DFT results

KFe2P2 (I4/mmm) was studied in DFT (PBEsol), where its volume equals 17 Å³ per atom.
Within rSCAN, monoclinic Sn2In2O7 (#12) (P = 6 GPa) is found to have a volume of 14 Å³ per atom.
Within PET-MAD-S 1.6 (machine-learned potential), monoclinic ordered Zr0.5Ti0.5PtSi2 (#6) (+1.5% isotropic strain within the (010) plane) is found to have a volume of 15 Å³ per atom.
beta-brass (ZnCu) was studied in PET-OMat-S (machine-learned potential), where its volume equals 13 Å³ per atom. In experiments on ZnCu (Pm-3m), the volume is 12.77 Å³/atom (diffraction).
Within PET-OMAD-S (machine-learned potential), rhombohedral Ga2In3NSb4 (#160) is found to have a volume of 28 Å³ per atom.
Within DFT (PBE), monoclinic ordered Sc0.5In0.5N (#8) is found to have a volume of 12 Å³ per atom.
Within PET-OMat-S (machine-learned potential), rhombohedral MgHgPb3Te5 (#160) (uniaxial [0001] strain of +0.8%) is found to have a volume of 33 Å³ per atom.
trigonal ordered W0.75Mo0.25Fe2 (#156) was studied in EAM (force field), where its volume equals 13 Å³ per atom.